Calculated properties

formula & space group & system & method & remark & result & measured \\
\hline
C$_{10}$H$_8$Br$_2$Cl$_2$Bi$_2$Pt & P-1, No. 2 & - & rVV10 & - & mean atomic volume 14.6 Å3/atom & - \\
Ca$_2$Rh & Fm-3m, No. 225 & - & r2SCAN & - & calculated band-gap energy 0.00 eV & - \\
trigonal Pt2NiIrAl6 & #156 & - & optPBE-vdW & - & E$_{form}$ -0.87 eV per atom & - \\
CeNiMg & P-62m, No. 189 & - & r2SCAN+rVV10 & - & mean atomic volume 20.0 Å3/atom & - \\
tantalum monocarbide (TaC) & P-62m, No. 189 & biaxial ε$_∥$ = -3%, (10-10) plane & r2SCAN & - & mean atomic volume 11.9 Å3/atom & unstrained TaC (Fm-3m): volume = 11.04 Å³/atom (diffraction) \\
LuInOSe$_2$ & P4/nmm, No. 129 & - & DSH & - & calculated band-gap energy 1.51 eV & - \\
Ag$_2$Ni & P-3m1, No. 164 & using the Pt$_2$Ni cell parameters & HSE06 & - & D(E) averaged from about 0.2 eV below to about 0.2 eV above E$_F$ 0.414 states/eV per atom; mean Fermi velocity ⟨v$_F$⟩ 7.014 10⁵ m/s & - \\
ScSiO & R-3m & - & TM & doubtful: the gap is so narrow that the bands may be inverted & average electron effective mass 0.81 m₀ & - \\
AuLi$_2$S$_2$ & I4/mmm, No. 139 & - & rev-vdW-DF2 & - & mean atomic volume 18.4 Å3/atom & - \\
Hg4ZnSe4Te & Imm2 & -2% biaxial strain in the (001) plane & PBEsol & - & strain energy 3.166 meV atom⁻¹; avg. in-plane stress (+ = tension) -0.888 GPa & - \\
Ta$_4$Ir$_5$P$_5$ & I-4, No. 82 & pressure: 6 GPa & r2SCAN & - & mean atomic volume 17.4 Å3/atom & - \\
Ac$_2$HfN$_2$Te$_2$ & I4/mmm, No. 139 & - & PBEsol & doubtful & mean high-frequency relative permittivity 11.58; orientationally averaged refractive index in the long-wavelength limit 3.404 & - \\
BaBi$_2$ & C2/m, No. 12 & - & r2SCAN & - & mean atomic volume 40.1 Å3/atom & - \\
dicopper oxide (Cu$_2$O) & Pn-3m, No. 224 & strained +6.75% in shear between [110] and [001] & PBEsol & - & average electron effective mass 1.11 m₀ & unstrained Cu2O (Pn-3m): electron mass = 0.96 m_e \\
Sr$_4$SnS$_5$ & I4/m, No. 87 & - & PBEsol & - & calculated minimum direct band gap 1.703 eV & - \\
UPt & Cmcm, No. 63 & biaxial ε$_∥$ = +2.4%, (001) plane & WC & doubtful: a label or description may not fit the structure that was computed & net spin moment 0.52 μB/atom & unstrained UPt (CrB type, Cmcm): saturation moment per atom = 0.113 μB \\
TiSn3S6Se2 & C2 & +1.6% biaxial strain in the (100) plane & GLLB-SC & - & calculated minimum direct band gap 0.930 eV & - \\
ordered Cs$_{0.5}$K$_{0.5}$SnAs & P3m1, No. 156 & - & HSEsol & - & calculated minimum direct band gap 0.637 eV; directional harmonic mean hole mass ⟨1/m$_h$*⟩⁻¹ 0.292 m₀ & - \\
TaTiMo5Pd & Immm & - & PET-OMat-S (machine-learned potential) & - & E$_{form}$ 0.00 eV per atom & - \\
Y4CoPtPd & P2/m & - & r2SCAN & - & D(E) averaged from about 0.4 eV below to about 0.4 eV above E$_F$ 0.619 states/eV per atom; isotropic shear modulus μ (Hill approximation) 32.31 GPa; Young's modulus (Voigt–Reuss–Hill average) 86.01 GPa; Poisson's ratio (Voigt–Reuss–Hill average) 0.331; polycrystalline longitudinal elastic wave velocity v$_l$ 4.137 km s⁻¹; transverse wave speed c$_T$ in a polycrystalline solid 2.079 km s⁻¹ & - \\
MgZrCuRh & P-42m, No. 111 & - & MS-PBEl & - & D(E) averaged from about 0.4 eV below to about 0.4 eV above E$_F$ 0.600 states/eV per atom & - \\
LiNbPt$_2$ & P4/mmm, No. 123 & biaxial ε$_∥$ = +2%, (001) plane & PBEsol & - & calculated band-gap energy 0.00 eV & - \\
PdSiTe & Pca2$_1$, No. 29 & biaxial ε$_∥$ = +2%, (100) plane & HSE06 & doubtful: the average over energy may be far from the value at the Fermi level itself, and can even change the other way & D(E) averaged from about 0.4 eV below to about 0.4 eV above E$_F$ 0.143 states/eV per atom & - \\
NiAgBi4 & P4/mmm & on the lattice of NiAgIn4 & WC & - & calculated band-gap energy 0.00 eV & - \\